Computed values

CuGeAl2S5 in #156; DFT (LDA); volume per atom 17 Å^3/atom
CuW in #123, (001) biaxial strain, ε = -1%; DFT (PBE) (remark: doubtful); average in-plane normal stress (+ tensile, − compressive) -3.071 GPa
MnB2 in P6/mmm; DFT (PBE) (remark: not the ground state); magnetic moment per atom 0.6 μ_B/atom [observed: saturation moment per atom 0.0633 μB (AlB2 type)]
CrNaSe2 in #12; mBJ (remark: not the ground state); magnetic moment per atom 0.0 μ_B/atom [observed: CrNaSe2 (R-3m): saturation moment per atom 0.75 μB (single crystal, in a saturating field, 2 K, SQUID magnetometry)]
Al5W in #182; PET-OMAD-S (machine-learned potential); volume per atom 15 Å^3/atom
Au5As in R32; DFT (PBEsol); volume per atom 17 Å^3/atom
GeSi2N4 in #6, external pressure of 3 GPa; HSE06@PBE; calculated lowest direct bandgap 5.525 eV
Al2O2Se in #139; DFT (LDA); minimum optical phonon frequency ω_min at the Γ point (imaginary modes negative) -95.03 cm-1
LiAgClBr in #156; DFT (PBEsol); heat of formation -1.1 eV atom⁻¹
MoWS2Se2 in #156, (0001) biaxial strain, ε = -2.4%; optB88-vdW; calculated lowest direct bandgap 0.322 eV [observed: MoWS2Se2 (alloy, P63/mmc): optical gap 1.74 eV (nanostructure, UV-Vis absorbance)]
WMoS4, sheet, +2% uniaxial strain in its plane, at right angles to a shortest lattice vector, other dimensions held; DFT (PBEsol); E_strained − E_unstrained 4.448 meV per atom; uniaxial stress as force per unit width (positive for tension) 2.680 N/m
WTaTe4 in #187, (0001) biaxial strain, ε = -3%; rev-vdW-DF2; strain perpendicular to the (0001) plane 1.553 %
TiMoTe4 in P-6m2, -1.2% biaxial strain in the (0001) plane; r²SCAN+SOC; electronic density of states near the Fermi level (within about 0.2 eV) 0.243 states/eV per atom
YLaGeI2, free-standing 2D crystal, biaxially strained in plane by -0.75%; PW91+SOC (remark: doubtful: the gap is so narrow that the bands may be inverted); average electron effective mass 0.23 mₑ
cubic perovskite MoBaO3 in #221; DFT (PBE); volume per atom 13 Å^3/atom
FeSc2Sr2O6 in #1; PBE+U; unit cell dimension a 5.566 Å; lattice parameter b 5.581 Å; unit-cell parameter c 10.54 Å